We ran LDA on cubic Pb (#225) and found that its orientationally averaged unscreened plasma frequency is 8.850 eV and its mean ρ_0 × λ over crystal directions is 8.569 10⁻¹⁶ Ω m². Experimentally, it has a plasma energy of 7.36 eV (from a Drude fit to permittivity).